hexagonal ordered FeCuIn0.5Al0.5 [P-6m2] by PW91 => net moment 0.75 μB per atom
tetragonal Pt5ZnAs [P4/mmm] by LDA => density of states within about 0.2 eV of the Fermi level 0.466 states/eV per atom
tetragonal NdLiOS [P4/nmm] by MACE-MPA-0 (machine-learned potential) => lowest optical phonon at the zone centre (negative if imaginary) 78.68 cm⁻¹
tetragonal Ba4BiAsSb2O12 [I4/mmm], -1% [001] uniaxial strain by GGA-PBEsol => mean transverse strain 0.225 %
SnSeS, nanosheet, both in-plane lattice constants changed by +0.75% by r2SCAN+D3(BJ)-ATM => energy relative to the unstrained cell 1.318 meV/atom, mean in-plane stress, positive in tension 0.679 N/m
hexagonal SnO2 [P63mc], +1.5% biaxial strain parallel to (0001) by PBE+D3(BJ) => lowest optical phonon at the zone centre (negative if imaginary) 45.73 cm⁻¹
monoclinic ZrCl4 [P2/c], uniaxial strain ∥ [010]: -4.5%, transverse dimensions constant by PBE+D3(BJ) (remark: doubtful) => mean electron mass 2.81 electron masses
C, nanosheet, in-plane uniaxial ε = +2%, ⊥ shortest lattice translation, other dimensions kept constant by revPBE (remark: doubtful: the k-mesh, or the interpolation on it, may be too coarse; without LO-TO splitting) => top optical phonon 1509 cm⁻¹
orthorhombic YReOs2Si2 [Cmmm], at 6 GPa by LDA => calculated band gap 0.00 eV
cubic perovskite SrTiO3, at 6 GPa by revPBE => calculated smallest direct gap 2.255 eV [expt.: SrTiO3 (perovskite, Pm-3m) at ambient pressure: smallest direct gap 3.75 eV (ellipsometry)]
MoFeGa [I4mm], +3.6% uniaxial strain along [001], other dimensions held by SevenNet-0 (machine-learned potential) (remark: doubtful: it relaxed to a cell whose proportions differ from the given one's by over 8%) => energy relative to the unstrained cell 10.81 meV/atom, uniaxial stress, positive in tension 6.171 GPa
tetragonal MgNb2O6 [P42/mnm], -1.5% equibiaxial strain in (001), other strain components zero by GGA-PBEsol (remark: doubtful: the k-points may have missed a band edge, or a crossing of bands) => mean electron mass 1.26 electron masses